Computed values

With r²SCAN, we obtain for Al2CO in Pna21, orthorhombic a density of 3.06 g/cm³, an energy above competing phases of 81 meV/atom and a cohesive energy of 5.84 eV/atom. In experiments on Al2CO (wurtzite type, P63mc), the density is 3.09 g/cm³ (X-ray density, x-ray diffraction).
Calculations on YAgSe2 in I41/amd with HSEsol yield a calculated band gap of 1.28 eV.
Calculations on MoYO4 in I41/a, tetragonal with r2SCANh yield a calculated least direct gap of 1.41 eV, a density of 5.59 g/cm³ and an energy above competing phases of 17 meV/atom.
Calculations on CsCuAl2S4 in Pma2 with HSE yield a net magnetic moment of 0.00 μB/atom.
Calculations on FeV2B6 in R-3m, rhombohedral with GGA-PBE yield a formation energy of -0.56 eV/atom.
Calculations on Cs2SrPt2 in Ibam with GGA-PBE yield a volume of 42.6 Å³/atom.
With r2SCAN+rVV10 fit to orders, we obtain for Cr2S2BrCl in Pmm2, orthorhombic a magnon bandwidth by the fit to orders of 80 meV, a Curie-Weiss temperature by the fit to orders of 323 K and a spin-wave stiffness by the fit to orders of 49 meV Å².
Calculations on Y3Br4 in P21/m, monoclinic with r2SCAN+rVV10 yield a calculated least direct gap of 0.27 eV.
With GW (G₀W₀@r2SCAN), we obtain for As2S3 in R3c, rhombohedral (start: r²SCAN) a calculated band gap of 2.63 eV. Experimentally, As2S3 (phase not stated) has a band gap of 2.6 eV.
Calculations on BiLi11O4 in P1, triclinic with a learned potential, on a structure that the potential relaxed and DFT didn't yield a volume by a learned potential, on a structure that it relaxed and DFT didn't of 11.88 Å³ per atom, a formation energy by a learned potential, on a structure that it relaxed and DFT didn't of -1.631 eV per atom and an energy above rivals by a learned potential, on a structure that it relaxed and DFT didn't of 94 meV per atom.
With GGA-PBE, we obtain for TiCu3LiS4 in P-43m, cubic a density of 3.70 g/cm³, an energy above competing phases of -52 meV/atom and a cohesive energy of 4.15 eV/atom.
Calculations on Li2Fe3O5 in P1 (transition: Curie) with r²SCAN yield an energy of disordered spins above the order of 9 meV per spin, a share of their size that disordered spins keep of 100 % and a change of pressure as the spins disorder of -0.5 GPa.
Calculations on Na2CaCdSb2 in Pmc21 with HSE yield a calculated least direct gap of 1.02 eV.
With r2SCAN+rVV10, we obtain for Yb2LuCuSe4 in Cmc21 a formation energy of -1.81 eV/atom.
With r2SCAN+rVV10 fit to orders, we obtain for Cr2CF2 in P63mc, hexagonal (transition: Néel) a Curie-Weiss temperature by the fit to orders of -976 K, a magnon bandwidth by the fit to orders of 428 meV and a magnon speed by the fit to orders of 91.5 km/s.
With GGA-PBE, we obtain for CdIBr in R-3, rhombohedral a density of 3.45 g/cm³, an energy above competing phases of 7 meV/atom and a cohesive energy of 1.89 eV/atom.
With r2SCAN+U, we obtain for Tc2CoCaO6 in R3, rhombohedral a density of 5.55 g/cm³ and an energy above competing phases of 67 meV/atom.
With r²SCAN, we obtain for ThTa4C5 in R-3m (no spin) a formation energy of -0.59 eV/atom.
Calculations on Co4Fe2MnTi in I4/mmm, tetragonal with r²SCAN yield a formation energy of -0.28 eV/atom.
Calculations on Cr2Fe4Ba2O11 in R32, rhombohedral with r2SCAN+U yield a net magnetic moment of 0.00 μB/atom.
Calculations on SrIF in P4/nmm, tetragonal with G₀W₀@r2SCAN (with r2SCAN's spin-orbit coupling added) yield a calculated least direct gap by G0W0 with spin-orbit coupling of 6.47 eV and a calculated excess of the least direct gap over the band gap by G0W0 with spin-orbit coupling of 0.00 eV.
With r²SCAN, we obtain for Al4CuCoNb in P4/mmm, tetragonal a shear modulus of 95 GPa and a Young's modulus of 234 GPa.
With r²SCAN, we obtain for SbSI in Pnma, orthorhombic a calculated band gap of 1.94 eV. As measured, SbSI (Pnma) has a band gap of 1.89 eV (paraelectric orthorhombic Pnma, single crystal, 300 K, optical absorption spectroscopy).
Calculations on PdNiCo4 in P-6, hexagonal with r²SCAN yield a density of 9.69 g/cm³, an energy above competing phases of 64 meV/atom, a cohesive energy of 4.57 eV/atom and a states at Fermi level of 0.68 per eV per atom.
With r2SCAN+rVV10, we obtain for Cs2S in P4/nmm, tetragonal a calculated least direct gap of 2.71 eV.
With GGA-PBE, we obtain for HfSe2 in P6322, hexagonal (no spin) a formation energy of -1.13 eV/atom.
With r²SCAN, we obtain for CaLiN in P-62m, hexagonal a shear modulus of 47 GPa and a Young's modulus of 120 GPa.
With r2SCAN+rVV10, we obtain for BaMgI4 in I-4 a formation energy of -1.50 eV/atom.
With r2SCAN+rVV10, we obtain for AuI2 in P21/c a formation energy of -0.01 eV/atom.
Calculations on NiCuAc2O6 in Fm-3m, cubic with r²SCAN yield a formation energy of -2.39 eV/atom.
Calculations on Ag2Y3Li7P6 in P31m, trigonal with r2SCAN+rVV10 yield a net magnetic moment of 0.00 μB/atom.
Calculations on Nd2O3 in P-3m1, trigonal (permittivity: PBEsol) with an optimally tuned hybrid (PBE-based, from PBEsol's permittivity) (remark: 4f levels left out) yield a calculated excess of the least direct gap over the band gap, by the optimally tuned hybrid of 0.35 eV, a tuned share of exact exchange at short range of 23.6 % and a spread of the Wannier function that it's tuned on of 1.37 Å².